Formula, Space group, Theory, Remark, Result, observed
trigonal AsTeI, No. 156, vdW-DF3-opt2, -, calculated minimum direct band gap 1.00 eV, -
tetragonal AlInCdTe4, No. 82, HSE06+D3, -, calculated minimum direct band gap 1.73 eV; mass per unit volume 5.70 g cm⁻³, -
orthorhombic UCdO4, No. 65, DFT-HSE06, -, calculated minimum direct band gap 3.90 eV, -
rhombohedral HfMgN2, No. 166, r2SCAN+rVV10, -, calculated minimum direct band gap 2.74 eV, -
trigonal Th2N2Se, No. 164, DFT-HSE06, -, calculated minimum direct band gap 2.47 eV, -
rhombohedral CdCa2Br6, No. 148, DFT-HSE06, -, calculated minimum direct band gap 4.61 eV, -
tetragonal SnSrLi2S4, No. 121, DFT-HSE06, -, calculated minimum direct band gap 3.65 eV, band gap 3.1 eV (tetragonal)
orthorhombic Zr2InCsO6, No. 71, DFT-HSE06, -, calculated minimum direct band gap 5.49 eV, -
orthorhombic InCdBr3, No. 62, DFT-HSE06, -, calculated minimum direct band gap 3.25 eV; mass per unit volume 4.81 g cm⁻³, -
α-PtO2, No. 186, DFT-HSE06, -, calculated minimum direct band gap 3.65 eV, -
tetragonal Rb2SbCl6, No. 123, DFT-HSE06, -, calculated minimum direct band gap 1.16 eV; mass per unit volume 2.89 g cm⁻³; ΔE vs. competing phases 3 meV per atom, -
Ca2PI, R-3m, DFT-HSE06, -, calculated minimum direct band gap 2.73 eV, -
monoclinic VBa2NaO5, No. 11, r2SCANh, -, calculated minimum direct band gap 3.12 eV; mass per unit volume 4.79 g cm⁻³, -
rhombohedral Bi2PbS4, No. 166, r2SCAN+rVV10, -, calculated minimum direct band gap 1.06 eV, -
Pb3Br2F4, P-3m1, HSE06+D3, -, calculated minimum direct band gap 4.30 eV; mass per unit volume 6.97 g cm⁻³, -
rhombohedral Tl3SbS3, No. 160, r2SCAN+rVV10, -, calculated minimum direct band gap 1.59 eV, -
tetragonal Bi2LuO4Cl, No. 123, DFT-HSE06, -, calculated minimum direct band gap 2.77 eV, -
orthorhombic ThTeS, No. 62, r2SCAN+rVV10, -, calculated minimum direct band gap 0.43 eV, -
I-WCu2S4, -, HSE06+D3, -, calculated minimum direct band gap 2.66 eV; mass per unit volume 5.17 g cm⁻³; ΔE vs. competing phases 112 meV per atom, -
Bi2Hg5Si4F36, R-3, HSE06+D3, -, calculated minimum direct band gap 4.41 eV; mass per unit volume 5.82 g cm⁻³; ΔE vs. competing phases 1 meV per atom, -
hexagonal BN, No. 187, HSE06+D3, -, calculated minimum direct band gap 5.92 eV; mass per unit volume 2.33 g cm⁻³; ΔE vs. competing phases 29 meV per atom, "BN (cubic (β), F-43m): density 3480 kg/m³, or 3.48 g/cm³; BN (hexagonal layered, P63/mmc): smallest direct gap 6.36 eV (film, 300 K, photocurrent excitation spectroscopy)"
cubic Tl3CsCl4, No. 229, r2SCAN+rVV10, -, calculated minimum direct band gap 2.68 eV, -
cuprite Cu2O, -, DFT-HSE06, -, calculated minimum direct band gap 2.06 eV, band gap 2.2 eV (direct)
glaserite-type V2TmK3O8, -, DFT-HSE06, 4f levels left out, calculated minimum direct band gap 5.10 eV, -